Computed values

trigonal Ir1 Ru1 (space group P-3m1) by r²SCAN (remark: doubtful: it includes the strain energy of another functional's geometry) => formation energy -0.02 eV per atom
α-titanium (space group P6_3/mmc) by r²SCAN => average DOS within approximately ±0.2 eV of the Fermi level 0.903 states/eV per atom, average electron speed at the Fermi level 2.949 10⁵ m/s
tetragonal Co1 Cu2 Ti1 (space group P4mm) by EAM (force field) (remark: doubtful: it relaxed to a cell whose proportions differ from the given one's by over 8%) => lowest Γ-point phonon frequency excluding acoustic modes (imaginary reported as negative) 172.4 cm^-1
α-ThSi2-type LaSi2 (space group I41/amd) by GGA-PBEsol (remark: without LO-TO splitting) => highest phonon wavenumber at q = 0 (without LO–TO splitting) 414 cm^-1
trigonal Bi2 Ca1 Mg2 (space group P-3m1) by GGA-PBE => hole effective mass m_h* harmonically averaged over directions 0.092 m0; vs experimental value: hole mass 0.46 m_e (single crystal, density-of-states mass from room-temperature Seebeck and Hall data)
trigonal lanthanum yttrium oxide (space group P3m1), pressurized to 3 GPa by PBE0 => theoretical E_g^dir 6.733 eV
tetragonal Ag1 Au1 I2 (space group I4/mcm), same cell size and shape as AgTlI2 by LAK => average DOS within approximately ±0.2 eV of the Fermi level 0.770 states/eV per atom
cubic lead sulfide (space group F-43m) by LDA => theoretical bandgap 0.45 eV; vs experimental value: PbS (NaCl type, Fm-3m): band gap 0.42 eV (300 K, direct)